Calculated properties

r2SCAN+SOC predicts that MgAl₂SeSTe₂ [P1, triclinic] has a volume of 28.3 Å³/atom. PBEsol+U+SOC predicts that L21 GdPd₂In (under biaxial strain of +1% in the (001) plane) has a magnetic moment of 1.80 μB/atom. hybrid DFT (HSE06) gives 1T-manganese diselenide [P3̄m1, trigonal] (under biaxial strain of +2.25% in the (0001) plane) a calculated band gap of 0.00 eV. HISS predicts that Nb₁₁Os [Immm, orthorhombic] (P = 6 GPa) has a volume of 16.9 Å³/atom. DFT-PBEsol gives Hg₃BeSeTe₃ [Pmm2, orthorhombic] a volume of 29.5 Å³/atom. PET-OMAD-S (machine-learned potential) predicts that ScAgS2 [P-3m1] has a formation energy of -1.26 eV/atom. DFT (r2SCAN) predicts that Al₂PSb [Pmc2₁, orthorhombic] (under biaxial strain of +1% in the (001) plane) has a lowest optical phonon at the zone centre (negative if imaginary) of 59.18 cm⁻¹, a mean lattice thermal conductivity at 300 K of 30.49 W/(m K) and a mean lattice thermal conductivity at 300 K with a single isotope of each element of 31.00 W/(m K). r2SCANh gives In₃B₂As₅ [Imm2, orthorhombic] a volume of 21.5 Å³/atom. hybrid DFT (HSE06) predicts that TaSi₂C₃ [P3m1, trigonal] has a bulk modulus of 222 GPa. When MgMoO4 (C2/m) is measured, the optical gap is 4.97 eV (the energy at which the edge's Urbach tails converge, from 100 to 500 K, by optical absorption, on a single crystal). DD-r2SCANH predicts that wolframite-type magnesium molybdate has a calculated smallest direct gap of 4.744 eV. PET-MAD-S 1.6+D3(BJ) (machine-learned potential) predicts that Sc₂YAlO₆ [R3̄, rhombohedral] has an elastic constant C44 of 60.12 GPa, a Poisson's ratio (Hill average) of 0.274, a longitudinal speed of sound in a polycrystal of 8.021 km/s, a transverse speed of sound in a polycrystal of 4.476 km/s and an elastic Debye temperature of 653.9 K. OFR2 predicts that TiPtCu2 [I4/mmm] has a formation energy of -0.44 eV/atom. DFT-PBEsol gives Co₃Al [Fm3̄m, cubic] a calculated band gap of 0.00 eV. BEEF-vdW predicts that MgHfPd₂ [Fm3̄m, cubic] (remark: without LO-TO splitting) has a highest zone-center phonon of 250 cm-1. DFT (r2SCAN) gives Mg₂NiN₂ [C2/m, monoclinic] (under biaxial strain of -1.5% in the (001) plane) (remark: without LO-TO splitting) a highest zone-center phonon of 733 cm-1. DFT (LDA) predicts that D019 WCo₃ [P6₃/mmc, hexagonal] has a density of states within about 0.2 eV of the Fermi level of 0.924 states/eV per atom, a spin polarisation near the Fermi level of -1.61 % and a largest spin moment on one atom of 0.233 μB.